At the PBE level, Ti₃PtSi₄ (Pm) (+0.5% uniaxial strain along [010]) shows a volume of 14.9 Å³/atom.
At the PBE level, Zr₂As₃PS₁₂ (Pm) shows a directional harmonic mean hole mass ⟨1/mh*⟩⁻¹ of 0.900 m_e.
At the PBEsol level, CoCu5Sn6 (P-3m1) (+1% uniaxial strain along [1-100]) shows a volume of 18.0 Å³/atom.
According to PBEsol, TiSn3S4Se4 (C2/m) (-2.4% uniaxial strain along [001]) has a volume of 23.6 Å³/atom.
At the PBE+U level, CdNiVO₄ (Cmcm) shows a highest spin magnetic moment among all atomic sites of 1.750 μB.
At the PBE level, MnCoPdNi (Pmmm) shows a volume of 12.7 Å³/atom.
At the LDA level, TiNbMo₂ (P2/m) shows a D(E) averaged from about 0.2 eV below to about 0.2 eV above EF of 1.113 states/eV per atom and a Fermi velocity averaged over the Fermi surface of 3.978 10⁵ m/s.
At the PBEsol level, BaNiSTe (Pmm2) (at 2 GPa) shows an a of 4.452 Å, a b-axis length of 4.653 Å, a unit-cell parameter c of 9.196 Å, a ρ_calc of 6.201 g/cm³, a nearest-neighbor distance averaged over all atoms of 2.583 Å and a shortest Te nearest-neighbour distance of 2.450 Å.
According to PBE, ZnP₃ (R3̄m) has a D(E) averaged from about 0.2 eV below to about 0.2 eV above EF of 0.500 states/eV per atom.
At the PBE level, Ag2ZnPbS4 (I-42m) shows a ΔHf of -0.26 eV/atom.
At the LDA level, CoNiSnSi (P4mm) (-0.5% biaxial strain in the (001) plane) shows a Fermi velocity averaged over the Fermi surface of 3.528 10⁵ m/s, a strain energy per atom of 0.406 meV atom⁻¹ and a mean in-plane stress σ∥ (positive = tensile) of -0.681 GPa.
According to PBE, AuBiTe₂ (P3m1) has a volume of 37.5 Å³/atom.
At the MACE-MPA-0 (machine-learned potential) level, BiScO₃ (R3c) shows a volume of 14.2 Å³/atom. When BiScO3 (C2) is measured, the volume is 13.73 Å³/atom (diffraction).
At the HSE06@PBE level, a free-standing 2D crystal of Ga₃P₂N shows an ionization potential (IP) of 5.34 eV.
According to PBE, HfAlC₂ (P4/mmm) has a ΔHf of -0.10 eV/atom.
At the AM05 level, Rh₃Cu (Pmmm) shows a D(E) averaged from about 0.2 eV below to about 0.2 eV above EF of 1.258 states/eV per atom and a Fermi velocity averaged over the Fermi surface of 2.882 10⁵ m/s.
At the r2SCAN+D3(BJ) level, Cd3S2Se (I-4m2) shows a calculated minimum direct energy gap of 1.333 eV.
According to r2SCAN, K₂CdZnBi₂ (P6̄m2) has a ΔHf of -0.37 eV/atom.
At the LDA level, a free-standing 2D crystal of Bi₂S₃ shows a ΔHf of -0.35 eV/atom.
According to PBE+D3, a free-standing 2D crystal of SnO has a ΔHf of -1.12 eV/atom.
At the rVV10 level, a free-standing 2D crystal of AgF₂ shows a D(E) averaged from about 0.4 eV below to about 0.4 eV above EF of 0.643 states/eV per atom.
At the PET-OMat-S (machine-learned potential) level, CaPd₂As₂ (I4/mmm) (-4.5% biaxial strain in the (001) plane, other dimensions held) shows a softest optical mode frequency at q = 0 (negative if unstable) of 64.90 1/cm.
According to HSE06, In₂Al₂As₂SbP (Pm) (-2% biaxial strain in the (100) plane) has a calculated electronic band gap of 1.00 eV.
At the PBE level, BeCd₂HgTe₄ (Pm) (-0.75% biaxial strain in the (010) plane) shows a distance from mercury to the furthest atom in its first coordination sphere of 2.861 Å and an out-of-plane strain normal to (010) of 0.626 %.
At the SevenNet-0 (machine-learned potential) level, ZrWC (P3m1) shows a ΔHf of -0.38 eV/atom.
According to PBEsol, YLuTa₂O₈ (P2) (-1.2% biaxial strain in the (010) plane) has a directional harmonic mean hole mass ⟨1/mh*⟩⁻¹ of 1.940 m_e, a strain energy per atom of 4.143 meV atom⁻¹ and a mean in-plane stress σ∥ (positive = tensile) of -4.464 GPa.
According to PET-OMAD-S (machine-learned potential), 4H-SiC (P6₃mc) has a volume of 10.4 Å³/atom. Experimentally, SiC (R3m) has a volume of 10.35 Å³/atom (diffraction).
At the GW (G0W0@PBE) level, AlAs (+1% biaxial strain in the (111) plane) shows a calculated electronic band gap of 1.98 eV. In experiments on unstrained AlAs (zinc blende, F-43m), the band gap is 2.2 eV (300 K).
According to rev-vdW-DF2, WTiMo₂Te₈ (P3m1) has an a of 3.572 Å, a unit-cell parameter c of 27.97 Å, a ρ_calc of 7.761 g/cm³ and a nearest-neighbor distance averaged over all atoms of 2.745 Å.
According to PBE, Hf₂ZrGeO₈ (P4̄m2) has a ρ_calc of 8.041 g/cm³, a nearest-neighbor distance averaged over all atoms of 2.014 Å, an a of 3.541 Å, a unit-cell parameter c of 10.69 Å and a mean Ge-site bond distance (CN = 4) of 1.979 Å.
According to MACE-MPA-0 (machine-learned potential), Hg₂TeS (P4/mmm) (remark: doubtful: it relaxed to a cell whose proportions differ from the given one's by over 8%) has a volume of 24.8 Å³/atom.
At the rev-vdW-DF2 level, HfSn₃O₈ (Pmmm) shows a directional harmonic mean hole mass ⟨1/mh*⟩⁻¹ of 1.662 m_e.